Calculations on substitutional fluorine on the oxygen site in GeO(SO₄) (C2/c) with the study of a defect in HSE06 (with r²SCAN's lattice and size correction) yield an impurity donor depth below the bottom of the conduction band with the HSE06 hybrid functional of 2.05 eV, an acceptor transition level of the defect above the valence band maximum (HSE06) of 3.58 eV and a distance of the deepest charge transition level from the closer band edge, calculated with HSE06 of 2.05 eV.
Calculations on nickel germanide (Cmcm) with r2SCAN yield a calculated electronic band gap of 0.00 eV.
Calculations on Sr₃Sb₂O₆ (R3̄) with HSE06 yield a calculated electronic band gap of 4.03 eV.
Calculations on AgBi₄ReO₁₀ (P1̄) with HSE06 (remark: with spin-orbit coupling) yield a decomposition energy (negative if stable) of 103 meV atom⁻¹.
Calculations on the (0001) surface plane of Na₂Sc₆Hf₃N₆ (P6₃/mmc) with r²SCAN+rVV10 yield a surface energy σ of 0.46 J/m^2.
With r²SCAN+rVV10, we obtain for MgCdHfS₄ (Imma) a ρ_calc of 4.81 g/cc, a decomposition energy (negative if stable) of 16 meV atom⁻¹ and a cohesive energy Ec of 4.63 eV per atom.
Calculations on NaPtIr₂Te₆ (P3̄1m) with r²SCAN+rVV10 yield a formation energy per atom of -0.42 eV per atom.
With r2SCAN, we obtain for Pd₃Cd (P6₃/mmc) a magnetization M of 0.00 μB/atom.
When ThRh (Cmcm) is measured, the formation enthalpy is -232.6 kJ/mol (orthorhombic, 298 K). Calculations on CrB-type ThRh with r2SCAN yield a formation energy per atom of -1.00 eV per atom.
With r²SCAN+rVV10, we obtain for LiGdAg8Cd2Ge4Te8Se8 (C2) (remark: the magnetic order is undecided) a magnetization M of 0.22 μB/atom.
Calculations on Fe₁₂O₁₃ (P1) with r²SCAN+U+rVV10 yield an average volume per atom of 10.4 Å^3/atom.
With r2SCAN, we obtain for Hf₂In₂N (P3̄m1) an average volume per atom of 18.2 Å^3/atom.
Calculations on the (130) surface plane of CsBaSr₂Mg₇Al₉N₁₆ (P1) with r2SCAN (remark: may be polar) yield a surface energy σ of 1.37 J/m^2.
Calculations on lithium tetrasilicate (Ccc2) with HSE06 yield a calculated smallest valence-to-conduction band separation at the same k-point of 7.36 eV.
With r²SCAN+rVV10, we obtain for cubic inverse perovskite Sr₃SiO an elastic shear modulus of 43 GPa and a Young's modulus E of 103 GPa.
Calculations on Sr₁₂Ga₄Al₁₀O₃₂Te (I4̄) with HSE06 yield a calculated smallest valence-to-conduction band separation at the same k-point of 2.37 eV and a calculated band gap in the presence of spin-orbit coupling of 2.17 eV.
With HSE06, we obtain for CaLa2SnO6 (R-3) a calculated smallest valence-to-conduction band separation at the same k-point of 6.16 eV, a ρ_calc of 6.10 g/cc and a decomposition energy (negative if stable) of 33 meV atom⁻¹.
Calculations on CaBAsO₅ (C2/c) with r2SCAN yield an average volume per atom of 9.5 Å^3/atom.
With r²SCAN+rVV10, we obtain for Li₄BiTa₂SbO₁₂ (Pc) a ρ_calc of 7.16 g/cc, a decomposition energy (negative if stable) of 18 meV atom⁻¹ and a cohesive energy Ec of 5.41 eV per atom.
With PBEsol, we obtain for ScRhZrRuTe₂ (R3m) an average volume per atom of 20.2 Å^3/atom.
Measurements on K2ZnSe2 (Ibam) find a band gap of 3.4 eV (powder, diffuse reflectance). Calculations on K2ZnSe2 (Ibam) with r2SCAN yield a calculated electronic band gap of 2.79 eV.
Calculations on PtZrO4 (P-421m) with r2SCAN yield an elastic shear modulus of 81 GPa and a Young's modulus E of 218 GPa.
Calculations on V₁₇Si₄₀ (C222) with r2SCAN yield an average volume per atom of 12.8 Å^3/atom.
Calculations on SrNiO₂ (R3̄) with HSEsol yield a formation energy per atom of -2.00 eV per atom.
With r2SCAN, we obtain for RbSc3Ti2N6 (P-3m1) an area fraction of the dominant facet family in the Wulff shape of 55 %, a crystal elongation from the Wulff construction of 1, an equilibrium crystal shape (ECS) sphericity Ψ of 0.74 and an energy of formation of a 5 nm nanocrystal of -1.655 eV per atom.
With derived from HSE06, and from the study of self-trapping (r²SCAN, with the carrier's self-interaction removed), we obtain for Sr3Al3Ge2SbO14 (P321) a calculated band gap Eg less the depth of the STH state of 3.29 eV.
As measured, Mn5Si3 (P63/mcm) has a volume of 12.38 Å³/atom (diffraction). Calculations on Mn₅Si₃ (P6₃/mcm) with HSE06 yield an average volume per atom of 13.7 Å^3/atom.
As measured, TlInTe2 (I4/mcm) has a volume of 32.38 Å³/atom (diffraction). Calculations on tetragonal thallium indium ditelluride (I4/mcm) with r2SCAN yield an average volume per atom of 34.1 Å^3/atom.
Calculations on Ti₃CuC₂ MAX phase with r2SCAN yield a ρ_calc of 5.32 g/cc, a decomposition energy (negative if stable) of 94 meV atom⁻¹, a cohesive energy Ec of 6.19 eV per atom and a density of states at the Fermi energy of 0.60 per eV per atom.
With the Wannier-Mott model (on r²SCAN's masses and permittivity), we obtain for PbSn₂O₆ (P4₂/mnm) (remark: by the Wannier-Mott model) a calculated electron–hole binding energy counted in the optical gap E_opt of 0.08 eV.
With r2SCAN, we obtain for potassium metaarsenate (P1̄) a bulk modulus K of 22 GPa.
Calculations on CaMn2GaSiTe6 (P31c) with r2SCAN yield a magnetization M of 0.82 μB/atom.